| Formula | Space group | System | Functional | Remark | Result | experimental value |
|---|---|---|---|---|---|---|
| Ca2MoFeSi2 | P-4m2 | 6 GPa | r2SCAN+rVV10 | - | magnetic moment 0.4 μB/atom | - |
| In3GaO6 | R3 | -3% biaxial strain in the (0001) plane | LDA | - | calculated smallest direct gap 1.258 eV | - |
| gray selenium (Se) | - | - | r2SCAN+D4 | doubtful: it relaxed to a cell whose proportions differ from the given one's by over 8% | volume 27 Å³/atom | volume 27.26 Å³/atom (diffraction) |
| CaGa2Al2 | Imm2 | - | PBEsol+D3(BJ) | - | calculated band gap 0.0 eV | - |
| Li2AuGa | F-43m | - | PW91 | - | calculated band gap 0.0 eV | - |
| PtRuGeSi | Pm | - | GGA-PBE | doubtful | density of states within about 0.2 eV of the Fermi level 0.161 states/eV per atom | - |
| Cu2GaAlO4 | P-3m1 | - | GGA-PBEsol | - | lowest optical phonon at the zone centre (negative if imaginary) 60.92 cm⁻¹ | - |
| shandite-type Rh3Pb2Se2 | - | - | SCAN | - | density of states within about 0.2 eV of the Fermi level 0.415 states/eV per atom | - |
| rock-salt rubidium hydride | Fm-3m | +1.5% equibiaxial strain in (001), other strain components zero | GGA-PBE | - | hole mass (harmonic mean over directions) 0.998 m_e; energy relative to the unstrained cell 1.010 meV/atom; mean in-plane stress, positive in tension 0.401 GPa | - |
| SnGe2SiO8 | Pm | ε_[010] = -1.5%, uniaxial | GGA-PBEsol | - | longest distance from Si to its first shell of neighbours 1.846 Å; mean transverse strain 0.511 % | - |
| SrGa2 (strontium digallide) | P6/mmm | - | LDA | - | density of states within about 0.2 eV of the Fermi level 0.430 states/eV per atom; mean Fermi velocity 5.625 10⁵ m/s; shear modulus (Hill average) 36.44 GPa; Young's modulus (Hill average) 88.21 GPa; elastic constant C11 124.7 GPa; elastic constant C12 33.06 GPa | - |
| InGaNAs | R3m | biaxially strained by -2% in the (11-20) plane | LDA | - | volume 18 Å³/atom | - |
| HfNbTi2O8 | Pmmm | +2% biaxial strain in the (100) plane | GGA-PBE | - | volume 12 Å³/atom | - |
| NaNbO3 | R3m | - | PBE+D3(BJ)-ATM+SOC | - | volume 13 Å³/atom | NaNbO3 (Pbcm): volume 11.88 Å³/atom (diffraction) |
| NiCu2Zn | P4/mmm | - | GGA-PBE | - | volume 12 Å³/atom | volume 12.01 Å³/atom (diffraction) |
| Zn2SSe | P3m1 | uniaxial ε_[0001] = -2.25%, ε⊥ = 0 | TASK | - | calculated band gap 3.3 eV | - |